LaAgMgIn4 (P4/mmm) was studied in PET-OMAD-S (machine-learned potential) (remark: without LO-TO splitting), where its top optical phonon equals 194 cm-1.
Within BEEF-vdW, NiSc (Cmcm) (remark: without LO-TO splitting) is found to have a top optical phonon of 236 cm-1.
Cu3Zr2TiN6 (C2/m) was studied in TASK, where its density of states within about 0.4 eV of the Fermi level equals 0.595 states/eV per atom.
rhombohedral Al₃InPSb₃ (R3m, rhombohedral) was studied in LDA, where its lowest optical phonon at the zone centre (negative if imaginary) equals 55.27 cm⁻¹.
LaCuOS (Cmme) was studied in r2SCAN, where its volume equals 18.2 Å³/atom. When LaCuOS (P4/nmm) is measured, the volume is 17.00 Å³/atom (diffraction).
Within r²SCAN0+SOC, LaSe2 (Immm) (+2.25% biaxial strain in the (010) plane, other dimensions held) is found to have a calculated band gap of 2.85 eV. Experiment gives LaSe2 (P21/c) a band gap of 1.06 eV (film, optical transmission).
Within r2SCAN, SSe2 (P41212) is found to have an energy of formation of 0.34 eV/atom.
Within PBEsol, FrIrF6 (R-3) is found to have a lowest optical phonon at the zone centre (negative if imaginary) of 43.49 cm⁻¹.
monoclinic calcium metavanadate (C2/m, monoclinic) (under uniaxial strain of +1% in the [001] direction, other dimensions fixed) was studied in TPSSh, where its calculated band gap equals 3.90 eV.
GdCuO2 (P63/mmc) was studied in PBEsol, where its hole mass (harmonic mean over directions) equals 1.250 m_e, its shear modulus (Hill average) equals 31.28 GPa, its Young's modulus (Hill average) equals 86.50 GPa, its elastic constant C11 equals 178.8 GPa, its elastic constant C12 equals 70.25 GPa and its elastic constant C13 equals 93.21 GPa.
Within r2SCAN, triclinic AlPSSe₃ (P1, triclinic) is found to have a volume of 25.8 Å³/atom.
K4H3F (I4/mmm) (at 1.5 GPa) was studied in HISS, where its calculated smallest direct gap equals 5.350 eV.